{"formula": "monoclinic Ba₂BiTaO₆", "case": "ε_biax = +3% in the (100) plane, all other strains zero", "xc": "DFT (PBEsol)", "theoretical band gap [eV]": 2.40, "experiment": "Ba2BiTaO6 (R-3): band gap = 3.2 eV (film, 40 nm, optical absorption)"}
{"formula": "SrBeSbH", "sg": "P3m1, No. 156", "xc": "LAK", "electron effective mass [electron masses]": 0.48}
{"formula": "ordered CuGa₀.₅Al₀.₅SeS", "sg": "P1, No. 1", "xc": "PET-OMat-S (machine-learned potential)", "shear modulus (Hill average) [GPa]": 31.43, "Young's modulus (Hill average) [GPa]": 81.95, "highest zone-centre vibration of the computed cell [cm⁻¹]": 408.4, "energy of mixing from Cu2GaAlSe4 and Cu2GaAlS4 in the I-4 structure [meV/atom]": 4.622, "Poisson's ratio (Hill average)": 0.304, "longitudinal speed of sound in a polycrystal [km/s]": 4.975}
{"formula": "NiZnGa", "sg": "P4₂/mmc, No. 131", "xc": "r2SCAN meta-GGA", "resistivity times mean free path, ρλ (along c) [10⁻¹⁶ Ω m²]": 12.45}
{"formula": "LaCu₂Zn₃", "sg": "P6/mmm, No. 191", "xc": "DFT (PBEsol)", "resistivity times mean free path, ρλ (in the basal plane) [10⁻¹⁶ Ω m²]": 12.47, "resistivity times mean free path, ρλ (along c) [10⁻¹⁶ Ω m²]": 11.31, "Poisson's ratio (Hill average)": 0.294, "longitudinal speed of sound in a polycrystal [km/s]": 4.512, "transverse speed of sound in a polycrystal [km/s]": 2.438, "elastic Debye temperature [K]": 318.9}
{"formula": "In₃V₂NiSe₆", "sg": "P6̄2m, No. 189", "xc": "DFT (PBEsol)", "formation energy [eV per atom]": -0.38}
{"formula": "ordered AlAs₀.₇₅Sb₀.₂₅", "sg": "R3m, No. 160", "case": "keeping the Ga₄As₃Sb lattice", "xc": "r2SCAN meta-GGA", "lowest optical phonon at the zone centre (negative if imaginary) [cm⁻¹]": 51.61}
{"formula": "MnPtF₆", "sg": "R3̄, No. 148", "case": "under uniaxial strain of +2% in the [112̄0] direction", "xc": "DFT (PBEsol)", "volume [Å³ per atom]": 14.1, "experiment": "unstrained MnPtF6 (R-3): volume = 13.30 Å³/atom (diffraction)"}
{"formula": "MgGa₂Te₄", "sg": "P4̄2m, No. 111", "xc": "HSE06 hybrid DFT", "theoretical band gap [eV]": 1.46}
{"formula": "Al₂Se₅", "sg": "I4/m, No. 87", "case": "under uniaxial strain of +1% in the [100] direction", "xc": "GW (G0W0@HSE06)", "theoretical smallest direct gap [eV]": 2.953}
{"formula": "BaScO2F", "sg": "P4/mmm", "xc": "HSE06 hybrid DFT", "theoretical smallest direct gap [eV]": 5.250}
{"formula": "BaBS₃", "sg": "P1, No. 1", "xc": "r2SCAN meta-GGA", "formation energy [eV per atom]": -1.30}
{"formula": "CoAsO4", "sg": "C2/m", "case": "at 6 GPa", "xc": "HSE06+D3(BJ)", "theoretical smallest direct gap [eV]": 4.635}
{"formula": "AgAl₅", "sg": "C2/m, No. 12", "xc": "DFT (PBEsol)", "density of states within about 0.2 eV of the Fermi level [states/eV per atom]": 0.382}
{"formula": "In2Ga2N3Sb", "sg": "Amm2", "xc": "PBEsol+D3(BJ)", "volume [Å³ per atom]": 16.7}
{"formula": "Li₂NiO₂", "sg": "P3̄m1, No. 164", "xc": "DFT (PBEsol)", "volume [Å³ per atom]": 8.2, "experiment": "Li2NiO2 (Immm): volume = 9.39 Å³/atom (diffraction)"}
{"formula": "ordered LiBa₀.₅Sr₀.₅As", "sg": "P3̄m1, No. 164", "xc": "DFT (PBEsol)", "elastic constant C13 [GPa]": 24.80, "elastic constant C33 [GPa]": 58.22, "elastic constant C44 [GPa]": 34.37, "Poisson's ratio (Hill average)": 0.193, "longitudinal speed of sound in a polycrystal [km/s]": 4.361, "transverse speed of sound in a polycrystal [km/s]": 2.691}
{"formula": "Ga₇Sb₅As₂", "sg": "R3m, No. 160", "case": "pressurized to 2 GPa", "xc": "r2SCAN meta-GGA", "volume [Å³ per atom]": 26.2}
{"formula": "lead metasilicate (PbSiO₃)", "sg": "Pm3̄m, No. 221", "case": "(001) plane strained biaxially by -3%", "xc": "r2SCAN meta-GGA", "remark": "doubtful: two programs disagree under PBEsol", "lowest optical phonon at the zone centre (negative if imaginary) [cm⁻¹]": -258.8}
{"formula": "PNO₂F₆", "sg": "C2/m, No. 12", "xc": "HSE06+D3", "lowest optical phonon at the zone centre (negative if imaginary) [cm⁻¹]": 42.38}
{"formula": "KNbTe2", "sg": "P-6m2", "xc": "DFT (PBEsol)", "theoretical smallest direct gap [eV]": 0.838}
{"formula": "MnCr₂Se₄", "sg": "P1̄, No. 2", "case": "(001) plane strained biaxially by -2%", "xc": "PET-OMat-S (machine-learned potential)", "remark": "doubtful", "volume [Å³ per atom]": 20.0}
{"formula": "BSe", "sg": "P-3m1", "xc": "LDA (VWN)", "remark": "doubtful: it includes the strain energy of another functional's geometry", "energy relative to the R-3m structure [meV/atom]": 3.69}
{"formula": "titanium orthosilicate (TiSiO₄)", "sg": "I4̄, No. 82", "xc": "LDA+U", "theoretical smallest direct gap [eV]": 4.478}